DFT results

Formula, Space group, experiment, Theory, Volume [Å³/atom]
Sr2ZnWO6, I4/m, Sr2ZnWO6 (Fm-3m): volume = 12.59 Å³/atom (diffraction), r²SCAN, 12
RbLiMnO2, "Amm2, No. 38", -, GGA-PBEsol, 15
MgMnGe, P4/nmm, volume = 17.14 Å³/atom (diffraction), GGA-PBE, 16
Y2NCl3, "C2/m, No. 12", volume = 21.86 Å³/atom (diffraction), GGA-PBE, 25
V5Re2B8, "Immm, No. 71", -, GGA-PBE, 9
uranyl fluoride, "R-3m, No. 166", volume = 16.03 Å³/atom (diffraction), r²SCAN+D4, 16
CsKSe, "P-62m, No. 189", -, r²SCAN+rVV10, 38
PbHg4F6, "P4/nmm, No. 129", -, r²SCAN, 18
LaFeIrO6, "P2_1/m, No. 11", -, r²SCAN+U, 13
Mg2GeTeBr4, "P-3m1, No. 164", -, r²SCAN, 29
IrBe2, I4/mmm, -, GGA-PBE, 10
Ag3Sb, "Pmm2, No. 25", volume = 18.69 Å³/atom (diffraction), r²SCAN, 20
MgCoGe, "P4/nmm, No. 129", -, r²SCAN, 15
YPtSi, "Imm2, No. 44", -, r²SCAN, 19
magnesium pyrosulfate, "P-1, No. 2", -, GGA-PBE, 14
Cs2NaGaBr6, "Fm-3m, No. 225", -, r²SCAN+rVV10, 32